Q: What does r2SCAN+rVV10 give for the (201̄) surface plane of monoclinic Bi₂SbSe₄ in C2/m?
A: The workfunction is 4.00 eV.

Task: estimate the r2SCAN+rVV10 result for Sr2PdHg in Fm-3m.
Answer: G 17 GPa and E 44 GPa

Task: estimate the r2SCAN meta-GGA result for cadmoindite (cadmium indium sulfide).
Answer: r2SCAN-BTE phonon thermal conductivity at 300 K, maximised over all directions 5.84 W/(m K) and κL(isotopically pure)/κL(natural) − 1 (r2SCAN, 300 K) 0.52 %

Q: What does r2SCAN meta-GGA give for tetragonal Hf₄Fe₄Ge₇ in I4/mmm?
A: The B0 is 140 GPa.

Task: estimate the Boltzmann equation in the hybrid HSE06 result for trigonal SrBi₂O₆ in P3̄1m.
Answer: anisotropy factor κ_lat(max)/κ_lat(min) at T = 300 K from the BTE with the HSE06 hybrid functional 2.20, min. principal κL (300 K, BTE, HSE06) 3.48 W/(m K), mean relative phonon linewidth at 300 K (HSE06) 1.4 % and direction-averaged lattice thermal conductivity κ_lat at 300 K from the HSE06 phonon BTE 6.26 W/(m K)

Task: estimate the r2SCAN meta-GGA result for the (001) surface plane of tetragonal Mg₂HgCdS₄ in I4̄2m.
Answer: E_surf 0.71 J/m²

Q: What does r2SCAN's bands fitted to HSE06's (with spin-orbit coupling) give for monoclinic Cu₂Ga₂TeSe₃ in C2?
A: The bandgap of the input band structure (HSE06 with SOC) is 1.24 eV.

Task: estimate the r2SCAN, static, by perturbation theory result for monoclinic Cu₂B₂SeS₃ in C2.
Answer: maximum static nonlinear optical coefficient d over all directions for parallel polarisations 14.36 pm/V and zero-frequency second-order non-linear optical coefficient d of the powder 8.80 pm/V

Q: What does r2SCAN+rVV10 give for chalcopyrite silver aluminum selenide?
A: The a-axis lattice thermal conductivity at 300 K (r2SCAN, phonon BTE) is 0.76 W/(m K), the phonon thermal conductivity along b at 300 K from r²SCAN Boltzmann transport calculations is 0.76 W/(m K), the c-axis phonon thermal conductivity κph at T = 300 K (Boltzmann transport equation, r²SCAN meta-GGA) is 0.61 W/(m K), the Λ50 at 300 K (phonon BTE, r2SCAN) is 4.2 nm, the isotopically pure average lattice thermal conductivity at 300 K (r2SCAN, BTE) is 0.71 W/(m K) and the τ_4ph⁻¹/τ_tot⁻¹ for heat-carrying modes (r2SCAN-BTE, T = 300 K) is 37.5 %.

Task: estimate the r2SCAN meta-GGA result for monoclinic MnRuGe in C2/m.
Answer: V/N 13.9 Å3/atom

Task: estimate the r2SCAN+rVV10 result for tetragonal AgIn₂AsTe₂ in I4̄m2.
Answer: V/N 31.6 Å3/atom

Q: What does r2SCAN meta-GGA give for ScNi in Pm-3m?
A: The V/N is 15.6 Å3/atom.
Measurements on it find a volume of 15.94 Å³/atom (diffraction).